Computed values

When monoclinic cerium vanadate (CeVO4) (space group P21/c, #14) is calculated with HSE, the computed minimum direct energy gap is 0.57 eV. In experiments on CeVO4 (I41/amd), the band gap is 1.8 eV (powder, diffuse reflectance). We ran r2SCANh on Cs8In6Si7O26 (space group Cm) and found that its computed minimum direct energy gap is 2.73 eV, its crystal density is 4.90 g/cm^3 and its formation energy with respect to competing phases is 69 meV per atom. When monoclinic PuPaBiO6 (space group C2/m, #12) is calculated with HSE, the computed minimum direct energy gap is 3.01 eV, the crystal density is 10.75 g/cm^3 and the formation energy with respect to competing phases is 1 meV per atom. We ran HSE on AlAsF6 (space group R-3) and found that its computed minimum direct energy gap is 6.48 eV. When orthorhombic BeOsSi (space group Pnma, #62) is calculated with HSE, the computed minimum direct energy gap is 1.55 eV and the computed Eg^SOC is 1.23 eV. When triclinic PtSmGeBr7 (space group P-1, #2) is calculated with r2SCAN+rVV10 (remark: 4f levels left out), the computed minimum direct energy gap is 1.56 eV. When orthorhombic MoLaN3 (space group Pna21, #33) is calculated with r2SCANh, the computed minimum direct energy gap is 1.77 eV, the crystal density is 7.05 g/cm^3 and the formation energy with respect to competing phases is 13 meV per atom. We ran HSE on rhombohedral iridium(III) oxide (Ir2O3) (space group R-3c, #167) and found that its computed minimum direct energy gap is 2.77 eV. When orthorhombic silver indium sulfide (AgInS2) (space group Pna21, #33) is calculated with HSE, the computed minimum direct energy gap is 1.66 eV, the crystal density is 4.79 g/cm^3 and the formation energy with respect to competing phases is -63 meV per atom. As measured, it has a band gap of 2.01 eV (10 K, photoluminescence). As measured, AgInS2 (chalcopyrite, I-42d) has a density of 5 g/cm³ (low-temperature form). When monoclinic Zn3HgSe3S (space group Cm, #8) is calculated with HSE, the computed minimum direct energy gap is 1.79 eV. We ran HSE06+D3 on monoclinic MoVF8 (space group C2/m, #12) and found that its computed minimum direct energy gap is 1.51 eV and its crystal density is 3.94 g/cm^3. When triclinic Co2MnO6H (space group P1, #1) is calculated with HSE, the computed minimum direct energy gap is 2.45 eV.